{"formula": "WPF", "sg": "P-6m2", "case": "pressurized to 2 GPa", "xc": "PBE+D3(BJ)", "density of states within about 0.2 eV of the Fermi energy [states/eV per atom]": 0.871}
{"formula": "YbReMnSb2", "sg": "P3m1", "case": "uniaxial strain ε = +1.5% along [0001]", "xc": "SCAN", "remark": "doubtful; 4f levels left out", "calculated band-gap energy [eV]": 0.00}
{"formula": "NiZnInBi", "sg": "P3m1", "case": "+0.5% (0001) biaxial strain", "xc": "PBEsol", "density of states within about 0.2 eV of the Fermi energy [states/eV per atom]": 0.395, "⟨v_F⟩ [10⁵ m/s]": 8.139, "strain energy per atom [meV/atom]": 0.380, "average in-plane stress (tensile positive) [GPa]": 0.730}
{"formula": "GeBr4", "sg": "P-43m", "case": "+3% biaxial strain in the (001) plane", "xc": "r²SCAN+D3(BJ)", "strain energy per atom [meV/atom]": 1.626, "average in-plane stress (tensile positive) [GPa]": 0.268}
{"formula": "LiSbS2", "sg": "C2/c", "xc": "rSCAN", "remark": "doubtful: it includes the strain energy of another functional's geometry", "heat of formation [eV atom⁻¹]": -0.77}
{"formula": "ilmenite-type lithium niobate", "case": "-1.5% (0001) biaxial strain", "xc": "HSE06@PBE", "calculated minimum direct band gap [eV]": 5.921, "observed": "unstrained LiNbO3 (R3c): smallest direct gap = 3.8 eV (single crystal, optical absorption)"}
{"formula": "In2GaAlO6", "sg": "P-6m2", "xc": "PBEsol", "polycrystalline shear modulus in the Voigt-Reuss-Hill approximation [GPa]": 83.28, "VRH Young's modulus [GPa]": 218.2, "C11 [GPa]": 289.3, "C12 [GPa]": 152.5, "C13 [GPa]": 135.9}
{"formula": "TiTaRuCo", "sg": "P4mm", "xc": "PBEsol", "density of states within about 0.2 eV of the Fermi energy [states/eV per atom]": 0.887, "⟨v_F⟩ [10⁵ m/s]": 2.899, "DOS spin polarization near E_F [%]": 2.86, "maximum local spin moment [μ_B]": 1.073}
{"formula": "LuTaO4", "sg": "P-4m2", "xc": "PBEsol", "calculated minimum direct band gap [eV]": 2.591}
{"formula": "TiSnS4", "sg": "Pc", "case": "+2.4% biaxial strain parallel to (001), zero out-of-plane strain", "xc": "PBEsol", "strain energy per atom [meV/atom]": 7.259, "average in-plane stress (tensile positive) [GPa]": 2.526}
{"formula": "GeZnO2", "sg": "Cmmm", "xc": "PBE", "remark": "without LO-TO splitting", "highest phonon wavenumber at q = 0 (without LO–TO splitting) [cm^-1]": 505}
{"formula": "ordered Ti0.5Zr0.5O2", "sg": "I4_1/a", "xc": "MACE-MPA-0 (machine-learned potential)", "E − E(R-3m) [meV/atom]": -168.4}
{"formula": "ordered Hf0.2Ti0.8N", "sg": "Immm", "case": "pressurized to 12 GPa", "xc": "PBE", "density of states within about 0.2 eV of the Fermi energy [states/eV per atom]": 0.393}
{"formula": "Mn3Sn", "sg": "P63/mmc", "case": "spins alternating (0001) planes", "xc": "PBEsol", "density of states within about 0.2 eV of the Fermi energy [states/eV per atom]": 0.666, "maximum local spin moment [μ_B]": 1.895, "ΔE vs. FM start [meV per Mn atom]": -38.11, "observed": "Mn3Sn (P63/mmc): ordered moment = 3 μB (for Mn, by neutron diffraction)"}
{"formula": "tetragonal silver iodide", "sg": "P4/nmm", "xc": "PBE+D3(BJ)", "unit-cell edge length a [Å]": 4.393, "lattice constant c [Å]": 6.231, "volumetric mass density [g/cc]": 6.483, "mean nearest-neighbour (NN) spacing [Å]": 2.885, "minimum Ag–neighbor distance d_min [Å]": 2.885, "observed": "AgI (phase not stated): density = 5.68 g/cm³ (298 K)"}
{"formula": "ordered Sc0.8Al0.2N", "sg": "I4/mmm", "xc": "PBE", "volumetric mass density [g/cc]": 4.169, "mean nearest-neighbour (NN) spacing [Å]": 2.150, "unit-cell edge length a [Å]": 3.159, "lattice constant c [Å]": 22.11, "avg. NN distance at the Al site (6 neighbors) [Å]": 2.181}
{"formula": "LiZn2InTe4", "sg": "I-42m", "case": "pressurized to 0.5 GPa", "xc": "r2SCAN", "cell volume per atom [A^3/atom]": 30.3}
{"formula": "ordered Sn0.5Ge0.5N", "sg": "Ima2", "xc": "PBE", "cell volume per atom [A^3/atom]": 14.4}
{"formula": "InGaO3 II", "xc": "HSE06@PBE", "calculated band-gap energy [eV]": 3.37, "observed": "InGaO3 (β-Ga2O3 type, C2/m): band gap = 3.3 eV (approximate)"}
{"formula": "ordered Ge2.5Si0.5N4", "sg": "I-4", "xc": "LDA", "remark": "doubtful", "harmonic mean of the directional hole effective masses [mₑ]": 1.397}
{"formula": "B2 TiPt", "sg": "Pm-3m", "xc": "PW91+SOC", "density of states within about 0.2 eV of the Fermi energy [states/eV per atom]": 1.483, "⟨v_F⟩ [10⁵ m/s]": 3.441}
{"formula": "Y2Ni2BiSb", "sg": "R3m", "xc": "PBEsol", "remark": "doubtful: the gap is so narrow that the bands may be inverted", "electron effective mass [mₑ]": 0.74}
{"formula": "Ag3Cu2NiSn2", "sg": "Pm", "xc": "PET-OMat-S (machine-learned potential)", "lowest optical phonon frequency at Γ (imaginary shown as negative) [cm^-1]": 40.23}
{"formula": "CoNiO4", "sg": "R-3m", "case": "uniaxial strain ε = -3% along [11-20]", "xc": "PBE+D3(BJ)", "unit-cell edge length a [Å]": 2.809, "lattice constant c [Å]": 26.91, "volumetric mass density [g/cc]": 5.020, "mean nearest-neighbour (NN) spacing [Å]": 1.861, "shortest Co–neighbor distance in the first coordination shell [Å]": 1.859, "d_max from Co to its first coordination shell [Å]": 1.880}